Computed values

Compound  Space group  System  measured  Theory  Remark  Result
PbLi2NAs  P4/mmm, tetragonal  +0.5% (001) biaxial strain  -  GGA-PBE  without LO-TO splitting  ω_max(Γ) 497 1/cm
niobium germanide NbGe  F-43m, cubic  -  -  rev-vdW-DF2  -  V/N 25 Å³ per atom
Hf-Sc-Au-Ga compound HfScAuGa  F-43m, cubic  -  -  PET-OMat-S (machine-learned potential)  without LO-TO splitting  ω_max(Γ) 194 1/cm
magnesium lead cadmium oxide MgPb3Cd2O6  P4mm, tetragonal  under 3 GPa  -  rev-vdW-DF2  -  hole effective mass mh* harmonically averaged over directions 1.098 mₑ
L10 CuNi  -  +1.5% (100) biaxial strain  -  PET-OMAD-S (machine-learned potential)  without LO-TO splitting  ω_max(Γ) 272 1/cm
Bi3Sb3SeS2Te6  -  nanosheet, biaxial in-plane strain ε = +1.6%  -  LDA  -  strain energy 3.722 meV/atom; mean normal membrane stress (tension positive) 1.235 N/m
calcium yttrium niobium oxide Ca2YNbO6  Cc, monoclinic  -  -  r²SCAN  -  Ca-site bond distance averaged over the first neighbor shell 2.320 Å
Y3CdAlS7  P63  +1.5% biaxial strain in the (0001) plane, other dimensions held  -  GGA-PBEsol  -  strain energy 3.503 meV/atom; half-trace of the in-plane stress tensor (compression negative) 1.916 GPa
yttrium gallium nitride YGaN2  R-3m, rhombohedral  -  -  r2SCAN+rVV10  -  hole effective mass mh* harmonically averaged over directions 0.734 mₑ
Ga2PSb  P-4m2  +2% biaxial strain in the (001) plane  -  GGA-PBEsol  -  unit-cell parameter a 4.160 Å; length of lattice vector c 5.690 Å; mass per unit volume 4.927 g/cm³; avg. NN distance rNN 2.481 Å; shortest Ga–X distance (X in the first shell) 2.439 Å; largest Ga–ligand distance in the first coordination shell 2.607 Å
cadmium phosphide CdP2  I4_122, tetragonal  -  CdP2 (P43212): band gap 2.02 eV (single crystal, 293 K)  GGA-PBE  -  calculated smallest valence-to-conduction band gap at the same k-point 1.548 eV
yttrium cobalt manganese oxide Y2CoMnO6  P-6m2, hexagonal  -  -  GGA-PBE  -  net magnetization 0.6 μB/atom
Li-Fe-Ga compound LiFe6Ga4  R-3m, rhombohedral  (0001) in-plane biaxial strain of -4.5%, no out-of-plane cell relaxation  -  PW91  -  mean density of states in a window of roughly ±0.4 eV centred on EF 0.559 states/eV per atom; spin polarization near EF -16.51 %; largest atomic spin magnetic moment 1.863 μ_B
sodium bismuth sulfide NaBiS2  P4/mmm, tetragonal  under 4 GPa  NaBiS2 (alloy, Fm-3m): band gap 1.4 eV (nanostructure, optical absorption)  GGA-PBEsol  -  calculated bandgap energy 0.0 eV
OsK2Cl4Br2  Imm2, orthorhombic  under 1 GPa  -  GGA-PBEsol  -  mean density of states in a window of roughly ±0.2 eV centred on EF 0.506 states/eV per atom; spin polarization near EF -95.42 %; largest atomic spin magnetic moment 1.396 μ_B
zinc indium oxide ZnIn2O4  -  nanosheet  -  PBE+D3  doubtful  E_vac − EF 6.3 eV
ordered Cd0.5Zn0.5O  P4mm, tetragonal  constrained to the CdSnO2 lattice  -  r2SCAN+rVV10  -  avg. NN distance rNN 2.027 Å; average distance from the Zn site to its 4 nearest neighbors 1.966 Å
strontium zirconium niobium oxide Sr2ZrNbO6  C2/m, monoclinic  -  -  GGA-PBE  -  mass per unit volume 5.513 g/cm³; avg. NN distance rNN 2.149 Å; unit-cell parameter a 9.999 Å; unit-cell edge length b 5.790 Å; length of lattice vector c 5.815 Å; β (conventional cell) 125.4 °
GaAl3Sb2As2  R3m  -  -  PBE+D3  -  V/N 27 Å³ per atom
Mg-Ag compound MgAg  R-3m, rhombohedral  -1.5% (0001) biaxial strain  -  r2SCAN+D4  -  mean density of states in a window of roughly ±0.2 eV centred on EF 0.303 states/eV per atom; mean magnitude of the group velocity on the Fermi surface 11.24 10⁵ m/s; strain energy 4.166 meV/atom; half-trace of the in-plane stress tensor (compression negative) -2.421 GPa
gallium aluminum arsenide Ga2Al5As7  C2, monoclinic  C2-type order, 43% pairs of dissimilar atoms  -  GGA-PBEsol  -  V/N 23 Å³ per atom
CrFePtNi  P4mm  on the lattice of MoFePtNi  -  GGA-PBE  -  mean density of states in a window of roughly ±0.2 eV centred on EF 1.042 states/eV per atom; mean magnitude of the group velocity on the Fermi surface 2.628 10⁵ m/s; spin polarization near EF -8.37 %; largest atomic spin magnetic moment 2.988 μ_B
Co4Fe4CO  Pmmm  -  -  GGA-PBEsol  -  mass per unit volume 7.894 g/cm³; avg. NN distance rNN 1.997 Å; unit-cell parameter a 3.721 Å; unit-cell edge length b 3.725 Å; length of lattice vector c 7.394 Å; average distance from the Co site to its 2 nearest neighbors 1.855 Å
orthorhombic SiS2  Ibam, orthorhombic  (001) in-plane biaxial strain of +2.4%, no out-of-plane cell relaxation  -  PBE+D3(BJ)  -  lowest optical phonon frequency at Γ (imaginary shown as negative) 70.51 1/cm; mean clamped-ion dielectric constant 4.033; static refractive index n(0) averaged over directions 2.008
ScGe2SbTe5  P3m1, trigonal  -  -  HSE06  -  calculated smallest valence-to-conduction band gap at the same k-point 0.626 eV
ordered InSe0.5S0.5  P-6m2, hexagonal  -  -  GW (G0W0 from PBEsol)  -  calculated smallest valence-to-conduction band gap at the same k-point 0.996 eV
thortveitite-type V2Zn2O7  -  -3.6% [100] uniaxial strain  unstrained V2Zn2O7 (C2/m): volume 12.71 Å³/atom (diffraction)  r²SCAN  -  V/N 12 Å³ per atom
SiO2  C2221  -  SiO2 (amorphous): electron mass 0.5 m_e (film, tunnelling effective mass, thermally grown thin oxide, Fowler-Nordheim tunnelling)  GLLB-SC  -  me* 0.59 mₑ
HfTiO4  Pmmm  -2% biaxial strain in the (001) plane  -  r²SCAN  -  calculated smallest valence-to-conduction band gap at the same k-point 2.344 eV
B2 W0.5Mo0.5  -  -0.75% (001) biaxial strain  -  PET-MAD-S 1.6 (machine-learned potential)  -  strain energy 1.993 meV/atom; half-trace of the in-plane stress tensor (compression negative) -2.672 GPa
Si5GeN8  Cc  -1.6% uniaxial strain along [100]  -  r²SCAN  -  me* 0.51 mₑ
BN  Fmm2  -1% uniaxial strain along [001]  -  rev-vdW-DF2  -  lowest optical phonon frequency at Γ (imaginary shown as negative) 741.9 1/cm